compound  space group  theory  E$_{form}$ [eV per atom]  expt.
GaB$_{26}$As$_{27}$  C2  r²SCAN  -0.09  -
BaSr$_2$In$_6$O$_{12}$  P$\bar{6}$  r²SCAN  -2.21  -
ZrO  C2/m  r²SCAN  -2.70  -
Li$_3$Ag$_2$AuGa$_6$O$_{12}$  C2/m  r²SCAN  -1.79  -
MgHf$_4$Nb$_6$Pb$_4$C$_8$  P2/m  r²SCAN  -0.62  -
IrP$_2$O$_6$  C2/c  r²SCAN+rVV10  -1.79  -
La$_4$ZrN$_5$  I4  r²SCAN  -1.60  -
PtGaAl  F$\bar{4}$3m  r²SCAN  -0.81  -
ThPaSe$_4$  P2/m  r²SCAN+D4  -1.75  -
ordered In$_2$Se$_{1.75}$S$_{1.25}$  Imm2  r²SCAN+rVV10  -0.70  -
GaN  P42/mnm  r²SCAN  -0.60  GaN (P63mc): formation enthalpy = -100 kJ/mol
bismuth arsenate  P2$_1$/c  r²SCAN  -1.43  BiAsO4 (phase not stated): formation enthalpy = -795.21 kJ/mol (298.15 K)
SrLaAlTiO$_6$  P4mm  HSE  -3.34  -
epsilon-indium monoselenide  -  r²SCAN+rVV10  -0.65  InSe (phase not stated): formation enthalpy = -28.2 kcal/mol (298 K, combustion calorimetry)
Na$_2$Th$_8$(CN$_2$)$_5$N$_8$  R$\bar{3}$m  r²SCAN  -1.33  -
Ca$_8$MgCd$_3$As$_4$Te$_6$  P3m1  r²SCAN+rVV10  -1.43  -
3R-cuprous chromite  -  r²SCAN+U  -1.75  formation enthalpy = -670.8 kJ/mol (delafossite 3R, powder, 298 K, third-law analysis of literature emf data with measured heat capacity)
SrSnO2  Pmmn  HSE06+D3  -2.06  -
Zr$_7$Pb$_2$C$_6$  P$\bar{3}$m1  r²SCAN  -0.85  -
ordered MnGe$_{0.25}$Si$_{0.75}$  R3  r²SCAN  -0.24  -
Al$_2$GeSiAs$_2$O$_{12}$  Cmm2  r²SCAN  -2.22  -
Y6ZrTe8  P-1  r²SCAN  -1.50  -
Ni$_3$Al$_4$O$_9$  C2/m  r²SCAN  -2.49  -
ordered Ba$_{0.5}$Ca$_{0.5}$Te  P$\bar{3}$m1  r²SCAN+rVV10  -1.99  -